{"formula": "Ta3YO9", "sg": "P21/m, #11", "xc": "r2SCAN+rVV10", "bulk modulus [GPa]": 154}
{"formula": "Co3Ti2Sc", "sg": "P4/mmm, #123", "xc": "r2SCAN+rVV10", "density [g/cm³]": 6.31, "energy above competing phases [meV/atom]": -5, "cohesive energy [eV/atom]": 5.23, "states at Fermi level [per eV per atom]": 0.38}
{"formula": "smirnite (Bi2O5Te)", "measured": "density 7.78 g/cm³ (smirnite, specific gravity)", "xc": "r2SCAN", "density [g/cm³]": 7.75, "energy above competing phases [meV/atom]": -25, "cohesive energy [eV/atom]": 3.90}
{"formula": "Rh3Ru2FeTi2B2", "sg": "Pbam, #55", "xc": "r2SCAN", "volume [Å³/atom]": 12.5}
{"formula": "Sn2ZnMgSr", "sg": "P4/nmm, #129", "case": "(110) surface plane", "xc": "r2SCAN", "surface energy [J/m2]": 0.71}
{"formula": "NaGaO2", "sg": "Pna21", "xc": "r2SCAN", "shear modulus [GPa]": 35, "Young's modulus [GPa]": 91}
{"formula": "RhCaAs2", "sg": "Pnma, #62", "xc": "r2SCAN", "shear modulus [GPa]": 43, "Young's modulus [GPa]": 107}
{"formula": "Sc2SiAs", "sg": "Cmcm", "xc": "G0W0@r2SCAN", "lifetime of electrons at 2 eV by G0W0 [fs]": 7.4, "inelastic mean free path of electrons at 2 eV by G0W0 [nm]": 2.1, "inelastic mean free path of electrons at 5 eV by G0W0 [nm]": 0.6, "lifetime of holes at 2 eV by G0W0 [fs]": 10.3, "inelastic mean free path of holes at 2 eV by G0W0 [nm]": 3.1}
{"formula": "t-ZrO2", "measured": "electronic permittivity 4.9 (tetragonal, orientation average)", "xc": "PBE0", "electronic permittivity": 4.71, "lowest optical vibration at Γ [cm⁻¹]": 108, "highest vibration at Γ, with the longitudinal shift [cm⁻¹]": 758}
{"formula": "SrSn(PO4)2", "sg": "C2/c", "xc": "an optimally tuned hybrid (PBE-based)", "tuned share of exact exchange at short range [%]": 36.6, "spread of the Wannier function that it's tuned on [Å²]": 0.90}
{"formula": "CuHg2AlTe4", "sg": "I-4", "case": "temperature: 300, mass of: Hg, mass: 112.4", "xc": "Boltzmann equation in r2SCAN+rVV10, with Hg's mass set to 112.4", "share of the lattice thermal conductivity that is tunnelling between modes at 300 K by the Boltzmann equation in r2SCAN, with one element's mass changed [%]": 6.00, "share of the heat-carrying phonons' scattering that is by four-phonon collisions at 300 K by the Boltzmann equation in r2SCAN, with one element's mass changed [%]": 32.0, "free path beyond which half of the heat is carried at 300 K by the Boltzmann equation in r2SCAN, with one element's mass changed [nm]": 64.9, "lattice thermal conductivity along a at 300 K by the Boltzmann equation in r2SCAN, with one element's mass changed [W/(m K)]": 1.55, "lattice thermal conductivity along b at 300 K by the Boltzmann equation in r2SCAN, with one element's mass changed [W/(m K)]": 1.55, "lattice thermal conductivity along c at 300 K by the Boltzmann equation in r2SCAN, with one element's mass changed [W/(m K)]": 1.58}
{"formula": "Sc9Ni5Ge8", "sg": "Immm", "case": "(013) surface, no spin", "xc": "r2SCAN", "surface energy [J/m2]": 1.46}
{"formula": "ilmenite TiMgO3", "measured": "refractive index 2.19 (geikielite (hexagonal), mean index)", "xc": "r2SCANh, of the electrons alone, at long wavelengths", "birefringence": 0.251, "refractive index": 2.046}
{"formula": "AuCu3-type YIn3", "sg": "Pm-3m", "measured": "resistivity 8 μΩ cm (single crystal, 295 K, four-wire resistance)", "xc": "phonons alone in r2SCAN, at 300 K", "mean free path of electrons at 300 K [nm]": 9.2, "phonon-limited resistivity at 300 K [μΩ cm]": 13.45}
{"formula": "Sn2AgNa3O6", "sg": "C2/m, #12", "xc": "r2SCANh", "remark": "without LO-TO splitting", "highest zone-center phonon frequency [cm-1]": 579}
{"formula": "Y2PbSi2Se8", "sg": "Cc, #9", "xc": "r2SCAN+rVV10", "lowest optical vibration at Γ [cm⁻¹]": 35, "top vibration frequency [cm⁻¹]": 455}
{"formula": "AlMnCo2", "sg": "Fm-3m, #225", "measured": "AlMnCo2 (alloy, Pm-3m): formation enthalpy -110.4 kJ/mol (298 K, high-temperature direct synthesis calorimetry)", "xc": "r2SCAN", "formation energy [eV/atom]": -0.36}
{"formula": "HoFeO3", "sg": "Pnma", "xc": "r2SCAN+U", "free path beyond which half of the heat is carried at 300 K by the Boltzmann equation in r2SCAN+U [nm]": 56.7, "share of the heat-carrying phonons' scattering that is by four-phonon collisions at 300 K by the Boltzmann equation in r2SCAN+U [%]": 9.7}
{"formula": "PbCaTe2", "sg": "P4/mmm, #123", "xc": "r2SCAN+rVV10", "volume [Å³/atom]": 33.2}
{"formula": "V3O5", "sg": "P2/c", "measured": "ordered moment 0.67 μB (for V, 1.5 K, neutron powder diffraction)", "xc": "r2SCAN+U", "largest atomic moment [μB]": 1.53, "magnetisation [T]": 0.71, "lead of parallel spins over the best other order [meV per magnetic atom]": 9}
{"formula": "ThK5F9", "sg": "Cmc21, #36", "case": "(112) surface plane", "xc": "r2SCAN+rVV10", "surface energy [J/m2]": 0.49}
{"formula": "NbLi5O5", "sg": "P-1, #2", "case": "(010) surface plane", "xc": "r2SCAN", "surface energy [J/m2]": 0.63}
{"formula": "KDyC2O6", "sg": "C2/c, #15", "case": "element: O, site: O2", "xc": "the Bethe-Salpeter equation for an X-ray absorption spectrum (on r2SCAN's bands)", "remark": "at one of O's 3 sites", "cross-section at the first peak of the O K edge by the Bethe-Salpeter equation [Mb]": 1.88}
{"formula": "Li4BaPd2", "sg": "P42/mnm", "case": "(100) surface", "xc": "r2SCAN", "work function [eV]": 2.15}
{"formula": "In5Se8", "sg": "P-42m, #111", "xc": "r2SCAN+rVV10", "remark": "the magnetic order is undecided", "net magnetic moment [μB/atom]": 0.08}
{"formula": "Er5Si3", "sg": "P63/mcm", "xc": "r2SCAN", "bulk modulus [GPa]": 81}
{"formula": "ordered CdTe0.5S0.5", "sg": "R3m, #160", "xc": "HSE06+D3", "calculated least direct gap [eV]": 0.92, "density [g/cm³]": 5.55, "energy above competing phases [meV/atom]": 52}
{"formula": "Au7Cu3", "sg": "C2/m, #12", "xc": "r2SCAN", "net magnetic moment [μB/atom]": 0.00}
{"formula": "Cu2Ti4O", "sg": "Fd-3m, #227", "case": "(311) surface plane", "xc": "r2SCAN", "surface energy [J/m2]": 2.20}
{"formula": "Al2TeSe4", "sg": "I4/m", "xc": "HSE06", "calculated least direct gap [eV]": 2.58}
{"formula": "GaPt2Mg2", "sg": "C2/c, #15", "xc": "r2SCAN", "net magnetic moment [μB/atom]": 0.00}
{"formula": "BaCdBi2", "sg": "I4/mmm", "case": "(101) surface", "xc": "r2SCAN+rVV10", "surface energy [J/m2]": 0.62}